alpha-quartz germanium dioxide (0001) surface (P3221), 5.8 Å film; DFT (LDA) (remark: doubtful: it includes the strain energy of another functional's geometry); surface energy: 1.78 J/m^2
graphite (carbon) (P63/mmc), isolated sheet, 1 layer; rev-vdW-DF2; cleaving energy: 0.36 J/m^2
GeSiO4 (Cmmm), (010) surface, 12.3 Å film; DFT (PBEsol); surface energy: 1.12 J/m^2
AgCuNiSn (110) surface (F-43m), 8.9 Å film; DFT (PBE); vacuum work function: 4.35 eV
MgCdCl2Br2 (Cm), isolated sheet, 2 layers; PBE+D3(BJ); mean nearest-neighbour distance: 2.599 Å; thickness d from the bottommost to the topmost atom: 9.329 Å; avg. interlayer spacing: 6.160 Å
Ti2NbMoAl12 (Pmmm), neutral Al vacancy (VAl) (site 3 of 6), 32-atom cell, from the pure elements; DFT (PBEsol); formation energy: 2.36 eV
boron arsenide (P3m1); PW91 (remark: doubtful); orientationally averaged effective hole mass (harmonic average): 0.283 m_0
Ga2AlAs3 (11-20) surface (P3m1), 4.1 Å film; PBE+D4 (remark: doubtful: it includes the strain energy of another functional's geometry); surface energy: 0.74 J/m^2
niobium phosphide (110) surface (I41md), 3.5 Å film; DFT (r2SCAN); vacuum work function: 4.28 eV
α-cristobalite silica (001) surface, 8.5 Å film; DFT (PBE); calculated lowest direct band-gap energy E_dir: 3.908 eV [measured: bulk SiO2 (P42/mnm): optical gap 8.75 eV (single crystal, 290 K, optical absorption threshold)]
InGaAlSb3 (P3m1), neutral Al vacancy (VAl), 24-atom cell, from the pure elements; DFT (PBEsol) (remark: doubtful); formation energy: 1.78 eV
magnesium tantalate (001) surface (P42/mnm), 9.3 Å film; DFT (PBE); electron affinity (EA): 4.94 eV
ScIn3N4 (P4/mmm), neutral In vacancy (VIn) (site 2 of 2), under -3% of biaxial strain in the (001) plane, 32-atom cell, from the pure elements; DFT (PBEsol); formation energy: 3.65 eV
CSi3 (P3m1); DFT (PBEsol); calculated E_gap: 0.00 eV
GaAl2PAs2 (Cm), neutral P-on-Ga antisite (PGa), 36-atom cell, from the pure elements; DFT (LDA) (remark: doubtful: it includes the strain energy of another functional's geometry); formation energy: 2.40 eV
V2RhCoGe2 (Pmn21), (100) surface, 3.7 Å film; DFT (PBE) (remark: doubtful: it includes the strain energy of another functional's geometry); surface energy: 1.76 J/m^2